Y2SSeH2 [P-3m1, #164]
functional: PBEsol
static dielectric constant: 15

BaSrCa2O2Te2 [P3m1, #156], +2.4% biaxial strain in the (0001) plane
functional: r2SCAN+D4
static dielectric constant: 14

yttrium copper silver selenide (Y2CuAgSe4) [Cm, #8]
functional: r2SCAN
static dielectric constant: 15

Ca4LaB3O10 [Cm, #8], at 7.5 GPa
functional: r2SCAN
static dielectric constant: 10
observed: Ca4LaB3O10 (Cm) at ambient pressure: static permittivity 9.87 (along a, free permittivity ε11)

cubic BAs, at 3 GPa
functional: AM05
static dielectric constant: 10

AcInSe2 [R-3m]
functional: r2SCAN
static dielectric constant: 29

BaMgSe2 [Cm]
functional: r2SCAN
static dielectric constant: 15

Th4N4BrCl3 [I4mm, #107]
functional: r2SCAN
static dielectric constant: 23

Na2Al2SeS3 [P1, #1]
functional: PBEsol
static dielectric constant: 9

wurtzite AlN [P6_3mc, #186], +3.38% shear strain between [0001] and [11-20]
functional: r2SCAN+D3(BJ)
static dielectric constant: 8
observed: unstrained AlN (wurtzite, P63mc): static permittivity 8.5 (approximate)

Cu2TiF6 [P-31m]
functional: PBEsol
remark: doubtful
static dielectric constant: 17

Sn3AsO4F3 [R3, #146], on the lattice of Sn3PO4F3
functional: r2SCAN
static dielectric constant: 18